Formula  Symmetry  Case  Theory  Remark  Result  experiment
ScGaAl<sub>2</sub>N<sub>4</sub>  P-42m, no. 111  -  DFT-PBE  -  softest optical mode frequency at q = 0 (negative if unstable) 205.3 cm⁻¹  -
Cs2In2Cr2O7  P-31m  -  DFT-r2SCAN  -  largest local magnetic moment (spin contribution) 2.920 μB  -
Pd<sub>2</sub>GaAl<sub>3</sub>  Fmm2, no. 42  -  DFT-PBEsol  -  mean atomic volume 16.0 A^3/atom  -
In2GaAlSe6  Cm  -  SCAN  -  theoretical E<sub>gap</sub> 0.97 eV  -
TaSi  P63/mmc  at 1.5 GPa  DFT-PBEsol  -  electronic density of states near the Fermi level (within about 0.2 eV) 0.803 states/eV per atom  -
Ga<sub>5</sub>P<sub>3</sub>As<sub>2</sub>  R3m, no. 160  -  PET-OMat-S (machine-learned potential)  -  mean atomic volume 22.0 A^3/atom  -
zinc-blende cuprous chloride  -  -1.5% equibiaxial strain in (110)  DFT-PBE  without LO-TO splitting  highest phonon wavenumber at q = 0 (without LO–TO splitting) 149 cm⁻¹  unstrained CuCl (F-43m): highest zone-centre phonon = 166 cm⁻¹ (4.2 K, inelastic neutron scattering)
Hf<sub>2</sub>SeSCl<sub>4</sub>  P4/mmm, no. 123  -  rev-vdW-DF2  doubtful  hole effective mass (harmonic mean over directions) 0.325 m₀  -
Si<sub>2</sub>GeSn  P-4m2, no. 115  uniaxial strain ε = -1.6% along [110]  PET-OMAD-S (machine-learned potential)  -  mean atomic volume 23.8 A^3/atom  -
SiGe  P-6m2, no. 187  uniaxial strain ε = +0.8% along [11-20]  Tersoff (force field)  -  strain energy 0.606 meV atom⁻¹; uniaxial stress (tension positive) 1.143 GPa  -
InAlO3  R-3c  -  DFT-PBEsol  -  electron effective mass 0.28 m₀  -
TaSe2  -  sheet  DFT-PBE  without LO-TO splitting  highest phonon wavenumber at q = 0 (without LO–TO splitting) 253 cm⁻¹  -
ScCu<sub>3</sub>Se<sub>3</sub>  R-3, no. 148  +1.5% equibiaxial strain in (0001)  vdW-DF-cx  -  electron effective mass 1.32 m₀  -
HgMgS<sub>2</sub>  P3m1, no. 156  -  PBE+D3(BJ)  -  electron effective mass 0.12 m₀  -
Ga4P3N  P-43m  -  DFT (LDA)  -  shear modulus (VRH average) 60.82 GPa; Hill-averaged Young's modulus 153.0 GPa; elastic stiffness c11 162.7 GPa; elastic stiffness c12 76.56 GPa; elastic stiffness c44 76.62 GPa; polycrystalline Poisson's ratio ν (Hill average) 0.258  -
HgPbTe2  P-4m2  -  DFT (LDA)  -  mean atomic volume 39.0 A^3/atom  -
LuScSi<sub>2</sub>O<sub>7</sub>  C2, no. 5  uniaxial strain ε = -1.5% along [100]  DFT-PBE  -  mean atomic volume 12.2 A^3/atom  -
In<sub>8</sub>As<sub>5</sub>Sb<sub>3</sub>  Pm, no. 6  -  PBE+D3(BJ)  -  theoretical E<sub>gap</sub> 0.00 eV  -
Ga<sub>4</sub>P<sub>3</sub>As  Cm, no. 8  uniaxially strained by +3% along [010], zero transverse strain  revPBE+D3(BJ)  -  hole effective mass (harmonic mean over directions) 0.189 m₀  -
Si<sub>2</sub>CN<sub>4</sub>  Aea2, no. 41  +3.6% equibiaxial strain in (001)  PBE0@PBE  -  theoretical E<sub>gap</sub> 6.26 eV  -
CuInI<sub>4</sub>  R-3m, no. 166  -3% equibiaxial strain in (0001)  PBE+D3(BJ)  -  cell parameter a 3.964 Å; c-axis length 80.59 Å; crystallographic density D<sub>x</sub> 6.233 g/cm^3; mean nearest-neighbor separation 2.905 Å; shortest In–neighbor distance in the first coordination shell 3.037 Å; longest In–X distance (X = first-shell neighbor) 3.042 Å  -
WS2  -  sheet  WC  doubtful  electron effective mass 0.30 m₀  -
ReLi<sub>2</sub>Cl<sub>6</sub>  R-3, no. 148  -  rSCAN  not the ground state  hole effective mass (harmonic mean over directions) 2.050 m₀; largest local magnetic moment (spin contribution) 2.438 μB  -
α-Bi<sub>2</sub>SeO<sub>5</sub>  -  uniaxially strained by +1.5% along [001], zero transverse strain  PBE+D3(BJ)  -  hole effective mass (harmonic mean over directions) 1.808 m₀; strain energy 0.954 meV atom⁻¹; uniaxial stress (tension positive) 1.645 GPa  -
PdAgAl<sub>4</sub>  P4/mmm, no. 123  -  DFT-PBE  -  electronic density of states near the Fermi level (within about 0.2 eV) 0.328 states/eV per atom  -
ScPb<sub>2</sub>SbO<sub>6</sub>  Imm2, no. 44  -1.6% equibiaxial strain in (100)  DFT-PBE  -  cell parameter a 5.836 Å; lattice constant b 8.056 Å; c-axis length 5.795 Å; crystallographic density D<sub>x</sub> 8.254 g/cm^3; mean nearest-neighbor separation 2.095 Å; shortest Sb–neighbor distance in the first coordination shell 1.980 Å  -
Al<sub>2</sub>PAs  P-4m2, no. 115  -  GFN1-xTB (tight binding)  -  mean atomic volume 21.4 A^3/atom  -
TiSnSi<sub>2</sub>O<sub>8</sub>  C2, no. 5  -  MACE-MPA-0+D3(BJ) (machine-learned potential)  without LO-TO splitting  highest phonon wavenumber at q = 0 (without LO–TO splitting) 1026 cm⁻¹  -
TaMo  Cmmm, no. 65  -  AM05  -  electronic density of states near the Fermi level (within about 0.2 eV) 0.643 states/eV per atom; average electron speed at the Fermi level 7.182 10⁵ m/s  -
CdSnS<sub>3</sub>  R32, no. 155  -  SevenNet-0 (machine-learned potential)  -  softest optical mode frequency at q = 0 (negative if unstable) 35.35 cm⁻¹  -
Co<sub>3</sub>Pd  R-3m, no. 166  -3% equibiaxial strain in (0001)  EAM (force field)  -  mean atomic volume 11.8 A^3/atom  -
SnGe<sub>2</sub>SiO<sub>8</sub>  C2/m, no. 12  -  rigid-ion Morse (force field)  -  softest optical mode frequency at q = 0 (negative if unstable) 144.0 cm⁻¹  -